Computed values

CmPoCl (space group Pnma, No. 62)
functional: r2SCAN+rVV10
electron mass (along b): 0.64 m_e
electron mass (along a): 0.72 m_e
electron mass (along c): 0.88 m_e

CsUO3 (space group Pm-3m)
functional: r2SCAN+U
mean Bader basin volume (Cs): 27.4 Å³
mean Bader basin volume (U): 15.5 Å³
mean Bader basin volume (O): 13.9 Å³

LaPt2Zn4 (space group P42/mnm)
functional: r2SCAN
mean Bader basin volume (La): 20.6 Å³
mean Bader basin volume (Pt): 23.9 Å³
mean Bader basin volume (Zn): 13.6 Å³

PtZnGa (space group P4/nmm)
functional: r2SCAN
interband ε2 (3 eV): 5.1
interband ε2 (5 eV): 5.6

thallium copper iron fluoride (TlCuFeF6) (space group C2, No. 5)
functional: r2SCAN+U
field gradient Vzz (Fe): 2.63 ×10²¹ V/m²
field gradient's asymmetry (Fe): 0.78

MgPt2In2 intermetallic (space group Pmmn, No. 59)
functional: r2SCAN
mean Bader charge (Mg): 1.62 e
mean Bader charge (Pt): -1.46 e
mean Bader charge (In): 0.65 e

thallium lanthanum neptunium sulfide (Tl3LaNp2S6) (space group C2/m, No. 12)
functional: r2SCAN+rVV10
electrons per atom (filled shells, Tl 6s): 1.9
band centre from the valence band top (filled shells, Tl 6s): -5.02 eV
electrons per atom (filled shells, Tl 6p): 0.9
electrons per atom (filled shells, La 5d): 1.7
electrons per atom (filled shells, La 4f): 0.2
band centre from the valence band top (filled shells, La 4f): -2.30 eV

Ba2Cu(AsO4)2 (space group P-1)
functional: r2SCAN+U
mean spins with what they induce (Cu): 1 μB

full-Heusler Ni2MnAl
functional: r2SCAN
states at the Fermi level per eV per atom of its element (Ni 3d): 1.03
states at the Fermi level per eV per atom of its element (Mn 3d): 0.29
states at the Fermi level per eV per atom of its element (Al 3p): 0.40

NpBr3Cl (space group Pmma, No. 51)
functional: r2SCAN+rVV10
sizes of spin moments (with spin-orbit coupling, Np): 2.73 μB

Mg2InGa2 intermetallic (space group P4/mbm, No. 127)
functional: r2SCAN
colour CIELAB (L*): 94
colour CIELAB (a*): 0.00
colour CIELAB (b*): 2
colour CIELAB (C*): 2

FeNi6Al3 intermetallic (space group P21/m, No. 11)
functional: r2SCAN
formation energy: -0.40 eV/atom

CoSeO3·H2O (space group P21/c)
functional: r2SCAN+U+rVV10
electrons per atom (filled shells, Co 3d): 7.2
band centre from the valence band top (filled shells, Co 3d): -2.39 eV
electrons per atom (filled shells, H 1s): 0.4
band centre from the valence band top (filled shells, H 1s): -7.80 eV
electrons per atom (filled shells, Se 4p): 2.1
band centre from the valence band top (filled shells, Se 4p): -5.26 eV

Sr4IrGa3 intermetallic (space group Pmm2, No. 25)
functional: r2SCAN
states at the Fermi level per eV per atom of its element (Sr 4d): 0.43
states at the Fermi level per eV per atom of its element (Ir 5d): 0.40
states at the Fermi level per eV per atom of its element (Ga 4s): 0.023
states at the Fermi level per eV per atom of its element (Ga 4p): 0.71

CrAmOS2 (space group C2/m, No. 12)
functional: HSE06
calculated band gap: 1.25 eV

ZrGeO4 (space group I41/amd)
functional: r2SCAN
electron density of states mass: 0.73 m_e
effective density of conduction states at 300 K: 1.6e+19 per cm³
distance to the next conduction band: 0.37 eV
hole mass: 2.6 m_e
hole density of states mass: 4.2 m_e
effective density of valence states at 300 K: 2.2e+20 per cm³

C13H7Cl3O3 (space group P-1, No. 2)
functional: r2SCAN+rVV10
shear modulus: 6.7 GPa
Young's modulus: 17.2 GPa
Poisson ratio: 0.29
density: 1.78 g/cm³
hydrostatic bulk modulus: 12.3 GPa
universal anisotropy index: 3.6

strontium cobalt oxide (Sr3Co2O6) (space group C2/c, No. 15)
functional: r2SCAN+U
energy above hull: 0.0 meV/atom
density: 5.69 g/cm³

BaMg2Ag intermetallic (space group Cmcm, No. 63)
functional: r2SCAN
plasma frequency: 3.56 eV
rms Fermi velocity: 4.85 ×10⁵ m/s
resistivity times mean free path: 21.1 ×10⁻¹⁶ Ω m²
lowest plasma frequency: 2.34 eV
highest plasma frequency: 4.26 eV
resistivity times mean free path along best axis: 14.7 ×10⁻¹⁶ Ω m²

Ba2Pd6Bi (space group C2/m)
functional: r2SCAN
colour CIELAB (L*): 73
colour CIELAB (a*): 5
colour CIELAB (b*): 4
colour CIELAB (C*): 7

zero-dimensional perovskite Cs4PbBr6 (space group R-3c, No. 167)
functional: r2SCAN+rVV10
gap slope with pressure: -66.0 meV/GPa
calculated gap slope with log volume: 0.94 eV
calculated least direct gap slope with log volume: 0.94 eV
hydrostatic bulk modulus: 14.3 GPa
experimental value: bulk modulus = 10.5 GPa (single crystal, high-pressure single-crystal XRD)

Ta4NbIn intermetallic (space group C2/m, No. 12)
functional: r2SCAN
unscreened plasma energy of free electrons: 3.53 eV
least unscreened plasma energy over polarisations: 2.91 eV
lowest plasmon: 20.28 eV
sunlight absorbed by an opaque piece: 40 %
daylight through a 10 nm film: 19 %
width of hyperbolic range: 0.00 eV

lanthanum cobalt carbide (La8Co2C) (space group C2/m, No. 12)
functional: r2SCAN
magnetisation: 0.023 T
spin polarisation at Fermi level: 18 %

sodium chromium neptunium sulfide (Na3CrNp2S6) (space group C2/m, No. 12)
functional: r2SCAN shifted to the HSE06 gap
refractive index at long wavelengths: 2.79
electronic permittivity: 7.80
refractive index at 589 nm: 1.86
birefringence at long wavelengths: 0.867
birefringence at 589 nm: 0.723
onset of direct absorption at 1 per μm: 1.20 eV

ordered Hg0.5Zn0.5S (space group Pna21, No. 33)
functional: r2SCAN
volume: 22.5 Å³/atom

Ba3TaAs3O (space group Pnma, No. 62)
functional: r2SCAN+rVV10
electrons per atom (filled shells, Ba 5p): 6.0
band centre from the valence band top (filled shells, Ba 5p): -12.88 eV
electrons per atom (filled shells, Ta 5d): 3.5
band centre from the valence band top (filled shells, Ta 5d): -2.61 eV
electrons per atom (filled shells, As 4s): 1.7
band centre from the valence band top (filled shells, As 4s): -9.40 eV

indium gallium fluoride (In2GaF5) (space group C2/c, No. 15)
functional: r2SCAN+rVV10 shifted to the HSE06 gap
refractive index at 589 nm (perpendicular to the bc plane): 1.98
refractive index at 589 nm (along b): 2.07
refractive index at 589 nm (along c): 2.29

potassium cadmium chloride (KCdCl3) (space group Pnma, No. 62)
functional: r2SCAN+rVV10
mean Bader charge (K): 0.86 e
mean Bader charge (Cd): 1.21 e
mean Bader charge (Cl): -0.69 e

strontium aluminum protactinium oxide (Sr2AlPaO6) (space group P21/c, No. 14)
functional: r2SCAN
electrons per atom (filled shells, Al 3p): 0.7
band centre from the valence band top (filled shells, Al 3p): -3.21 eV
electrons per atom (filled shells, Pa 6d): 1.8
band centre from the valence band top (filled shells, Pa 6d): -2.76 eV
electrons per atom (filled shells, Pa 5f): 1.6
band centre from the valence band top (filled shells, Pa 5f): -1.54 eV

ZnC4N4H2S6 (space group Pbcn, No. 60)
functional: r2SCAN+rVV10
energy above hull: 253 meV/atom
cohesive energy: 4.34 eV/atom
density: 2.19 g/cm³

SrTe3O8 (space group C2/c, No. 15)
functional: r2SCAN
distance to the next valence band: 0.00 eV

C13H14BrNO4 (space group C2)
functional: r2SCAN+rVV10
electron density of states mass: 12 m_e
effective density of conduction states at 300 K: 1e+21 per cm³
distance to the next conduction band: 0.03 eV
hole mass: 23 m_e
hole density of states mass: 12 m_e
effective density of valence states at 300 K: 9.8e+20 per cm³